Calculated properties

orthorhombic TiS2 (Pca21) / HSE06 (remark: doubtful: it includes the strain energy of another functional's geometry) / formation energy: -1.21 eV per atom; vs experiment: TiS2 (P-3m1): formation enthalpy = -426.9 kJ/mol (powder, combustion calorimetry)
tetragonal VFe2Rh (I4/mmm) / r2SCAN (remark: doubtful) / formation energy: -0.14 eV per atom
trigonal Ti2S2SeTe (P3m1) / rev-vdW-DF2 / formation energy: -1.24 eV per atom
Heusler MnCo2Sn / RPA@PBEsol (remark: doubtful: it includes the strain energy of another functional's geometry) / formation energy: -0.16 eV per atom; vs experiment: formation enthalpy = -62.5 kJ/mol, or -0.162 eV per atom (give or take 0.029, at 298 K, by direct synthesis calorimetry)
orthorhombic In2BAl2Sb5 (Imm2) / r2SCAN / formation energy: -0.04 eV per atom
γ-Mg2GeO4 / rSCAN / formation energy: -2.63 eV per atom
tetragonal GeTe3 (P4/mmm) / r2SCAN / formation energy: 0.10 eV per atom
Cu5Ni (P4/mmm) / r2SCAN / formation energy: 0.02 eV per atom
orthorhombic TiNb2Sn (Ama2) / r2SCAN / formation energy: -0.26 eV per atom
tetragonal Rh4Co (I4/m) / r2SCAN / formation energy: 0.03 eV per atom
cubic NbCr3C4 (Pm-3m) / r2SCAN / formation energy: -0.08 eV per atom
cubic CoIn (Pm-3m) / RPA@PBEsol (remark: doubtful: it includes the strain energy of another functional's geometry) / formation energy: 0.11 eV per atom
In3Ga3Sb5P (Cm) / PET-OMat-S+D3(BJ) (machine-learned potential) / formation energy: -0.05 eV per atom
cubic ScPdSn (F-43m) / rev-vdW-DF2 / formation energy: -0.82 eV per atom
LuInO3 (Imma) / BLYP+D3 (remark: doubtful: it includes the strain energy of another functional's geometry) / formation energy: -2.62 eV per atom
cubic Ti2MoNi (Fm-3m) / HSE06 (remark: doubtful: it includes the strain energy of another functional's geometry) / formation energy: -0.25 eV per atom
tetragonal Sc3Rh2Ag (P4/mmm) / HSE06 (remark: doubtful: it includes the strain energy of another functional's geometry) / formation energy: -0.94 eV per atom
hexagonal Y3TiB8 (P6/mmm) / PET-OMAD-S (machine-learned potential) / formation energy: -0.70 eV per atom
hexagonal ordered Hf0.5Zr0.5N (P63/mmc) / PET-OMat-S (machine-learned potential) / formation energy: -1.83 eV per atom
rhombohedral K3SbSe3 (R3m) / MS2 / formation energy: -0.98 eV per atom
hexagonal Ti4GaGe (P-6m2) / LAK (remark: doubtful: it includes the strain energy of another functional's geometry) / formation energy: -0.47 eV per atom
rhombohedral Lu2CoNi3 (R-3m) / PET-OMat-S (machine-learned potential) / formation energy: -0.44 eV per atom
trigonal NiPS (P3m1) / HSE06 (remark: doubtful: it includes the strain energy of another functional's geometry) / formation energy: -0.12 eV per atom
tetragonal Ga4SnSb2Se (I-42m) / SevenNet-l3i5+D3(BJ) (machine-learned potential) / formation energy: -0.12 eV per atom